Computed values

| Crystal | Symmetry | Case | Method | Remark | Result | measured |
|---|---|---|---|---|---|---|
| cubic Hg₃Te₂Cl₂ | I2₁3 | - | HSE06 | - | volume per atom 31.4 A^3/atom | volume 29.01 Å³/atom (diffraction) |
| LaBiO2I2 | P4mm | - | r2SCAN-L | - | volume per atom 26.3 A^3/atom | - |
| zincblende CdSe | F4̄3m | - | BLYP | without LO-TO splitting | highest phonon wavenumber at q = 0 (without LO–TO splitting) 144 cm-1 | zone-centre TO phonon 169 cm⁻¹ (zincblende, 300 K) |
| tetragonal Ti₂ZrNi | P4/mmm | - | HSE06 | - | lowest zone-center optical phonon frequency (negative if imaginary) 117.8 cm-1 | - |
| trigonal In₂Bi₂Se₅ | P3̄m1 | biaxially strained by -4.5% in the (0001) plane | HSE06+D3(BJ) | - | computed bandgap 0.00 eV | - |
| monoclinic Sr₂H₄SeS₃ | Cm | -1% axial strain in the [001] direction | evGW0@PBEsol | - | computed Eg (direct) 5.479 eV | - |
| orthorhombic In₅As₃SO₂ | Pmm2 | +0.8% axial strain in the [100] direction | r2SCAN | - | volume per atom 26.4 A^3/atom | - |
| orthorhombic ordered BaAu₂Al₀.₅Ga₀.₅Ge | C222 | - | r2SCAN | - | formation enthalpy -0.56 eV per atom | - |